Tersoff (force field) gives 18H-SiC [P3m1] ((11-20)-plane biaxial strain: -2%) an atomic volume of 9.7 Å^3/atom. In the lab, unstrained SiC (R3m) shows a volume of 10.33 Å³/atom (diffraction).

optB88-vdW predicts that AuAgZn2 [P4/mmm] has a density of states at the Fermi energy of 0.234 states/eV per atom and a ⟨v_F⟩ of 14.24 10⁵ m/s.

MACE-MPA-0 (machine-learned potential) gives SnSi4Ge5 [R3m] (-2.25% biaxial strain in the (0001) plane) an atomic volume of 22.4 Å^3/atom.

PET-OMat-S (machine-learned potential) gives ordered Ta0.5Nb0.5C [R-3m] (pressure: 5 GPa) an enthalpy relative to the P-6m2 phase of -234.4 meV atom⁻¹.